AuAg2Cu2In7 (P2)
functional: DFT (LDA)
remark: doubtful: it includes the strain energy of another functional's geometry
formation energy: -0.01 eV/atom

wurtzite AlN
functional: DFT-r2SCAN
hole mass (harmonic mean over directions): 0.683 m_e

Ca2LaFeO6 (R-3)
functional: PW91+U
net magnetic moment: 0.30 μB/atom

WSSe, sheet
functional: PET-OMat-S (machine-learned potential)
lowest optical phonon at the zone centre (negative if imaginary): 196.2 cm⁻¹

InPS4 (I-4), uniaxial [100] strain of +2%
functional: GLLB-SC
calculated band gap: 4.04 eV
lab value: unstrained InPS4 (I-4): band gap = 3.44 eV

Bi4Sb2S9, sheet
functional: DFT-PBEsol
mean distance to the nearest neighbour: 2.713 Å
height between the outermost atoms: 6.627 Å
lattice constant a: 3.945 Å
lattice constant b: 20.54 Å
mean distance from the S site to its first shell of neighbours: 2.812 Å

TiSO5 (Pnma)
functional: DFT-r2SCAN
volume: 13.7 Å³/atom
lab value: volume = 12.95 Å³/atom (298 K, diffraction)

Cs2Al2SO3 (R-3m)
functional: PW91
formation energy: -2.29 eV/atom